According to r²SCAN+rVV10, orthorhombic LaTe<sub>3</sub> (lanthanum tritelluride) (space group No. 63) has a volume of 32.3 Å³ per atom.
At the LAK level, type-II clathrate Na<sub>3</sub>Si<sub>17</sub> shows a volume of 20.0 Å³ per atom.
At the r²SCAN level, AsI3 (space group R-3) shows a volume of 42.7 Å³ per atom. In experiments on it, the volume is 40.19 Å³/atom (diffraction).
At the revPBE+D3 level, cubic Laves phase ScIr<sub>2</sub> shows a volume of 16.2 Å³ per atom. Measurements on it find a volume of 16.53 Å³/atom (diffraction).
At the optB88-vdW level, brownmillerite-type Sr<sub>2</sub>Co<sub>2</sub>O<sub>5</sub> (space group No. 46) shows a volume of 13.1 Å³ per atom. Measurements on it find a volume of 13.36 Å³/atom (diffraction).
At the optB86b-vdW level, ZnB12O14(OH)10 (space group P2_1/c) shows a volume of 8.9 Å³ per atom. Experiment gives it a volume of 8.94 Å³/atom (296 K, diffraction).
At the revTPSS level, KB6 (space group Pm-3m) shows a volume of 10.6 Å³ per atom.
According to AM05, pyrope (Mg<sub>3</sub>Al<sub>2</sub>Si<sub>3</sub>O<sub>12</sub>) has a volume of 9.5 Å³ per atom. As measured, it has a volume of 9.40 Å³/atom (diffraction).
According to GGA-PBEsol, NiSO4·H2O (space group C2/c) has a volume of 9.4 Å³ per atom. When it is measured, the volume is 9.50 Å³/atom (193 K, diffraction).
At the rVV10 level, tetragonal Zr<sub>2</sub>Ag (space group No. 139) shows a volume of 21.8 Å³ per atom. In experiments on it, the volume is 21.08 Å³/atom (diffraction).
According to GGA-PBE, orthorhombic LiMgVO<sub>4</sub> (space group No. 63) has a volume of 11.1 Å³ per atom. When it is measured, the volume is 10.80 Å³/atom (293 K, diffraction).
At the r²SCAN level, alpha-BFO shows a volume of 12.4 Å³ per atom. Experimentally, BiFeO3 (R3c) has a volume of 12.36 Å³/atom (296 K, diffraction).
According to MACE-MPA-0 (a learned potential that was trained on PBE), at its own relaxed structure and not DFT's, monoclinic YCl<sub>3</sub> (yttrium(III) chloride) (space group No. 12) has a volume of 36.9 Å³ per atom. Experimentally, it has a volume of 31.05 Å³/atom (diffraction).
At the PET-OMat (a learned potential that was trained on PBE), at its own relaxed structure and not DFT's level, monoclinic Cs<sub>2</sub>CO<sub>3</sub> (caesium carbonate) (space group No. 14) shows a volume of 22.7 Å³ per atom. As measured, it has a volume of 21.21 Å³/atom (diffraction).
At the optB88-vdW level, ilmenite nickel titanium oxide shows a volume of 10.1 Å³ per atom. When it is measured, the volume is 10.08 Å³/atom (diffraction).
At the GGA-PBEsol level, orthorhombic TbScO<sub>3</sub> (terbium scandate) (space group No. 62) shows a volume of 12.1 Å³ per atom. In the lab, it shows a volume of 12.39 Å³/atom (diffraction).
At the BEEF-vdW level, monoclinic CaV<sub>2</sub>O<sub>6</sub> (calcium metavanadate) (space group No. 12) shows a volume of 15.2 Å³ per atom.
According to revPBE, CrOCl (space group Pmmn) (remark: it relaxed far from the starting structure) has a volume of 21.3 Å³ per atom.
At the B3LYP level, monoclinic Ga<sub>4</sub>SnSe<sub>7</sub> (space group No. 7) shows a volume of 29.4 Å³ per atom. Experimentally, it has a volume of 26.25 Å³/atom (293 K, diffraction).
At the optB88-vdW level, beta-lead(IV) oxide (space group No. 136) shows a volume of 14.7 Å³ per atom. As measured, it has a volume of 13.88 Å³/atom (diffraction).
According to r²SCANh, ThS (space group Fm-3m) has a volume of 23.3 Å³ per atom. In experiments on it, the volume is 22.80 Å³/atom (diffraction).
At the revTPSS level, K3SmAs2S8 (space group C2/c) shows a volume of 28.9 Å³ per atom. In the lab, K3SmAs2S8 (C2/c) shows a volume of 27.49 Å³/atom (220 K, diffraction).
At the BLYP level, langbeinite thallium cadmium sulfate shows a volume of 16.3 Å³ per atom. In experiments on Tl2Cd2(SO4)3 (P213), the volume is 14.69 Å³/atom (diffraction).
At the HSE06+D3 level, D022 TaPd<sub>3</sub> shows a volume of 14.5 Å³ per atom. In experiments on TaPd3 (I4/mmm), the volume is 15.01 Å³/atom (diffraction).